Computed values

| compound | space group | case | experiment | functional | remark | theoretical band gap [eV] |
|---|---|---|---|---|---|---|
| güggenite (Cu2MgO3) | - | +4.5% shear deformation between [001] and [010] | unstrained Cu2MgO3 (Pmmn): band gap = 1.0 eV | DFT (r2SCAN) | - | 0.0 |
| GaCa2BaO4F | I4/mcm, no. 140 | lattice parameters set to BaSr2GaO4F values | - | PBEsol+D3(BJ) | - | 3.4 |
| V2AgO6 | P-1 | at 6 GPa | - | hybrid DFT (HSE06) | doubtful: the run may have ended in a false, metastable or unconverged electronic or spin state | 0.0 |
| Cu2Mn2N | P4/mmm, no. 123 | - | - | DFT (PBEsol) | - | 0.0 |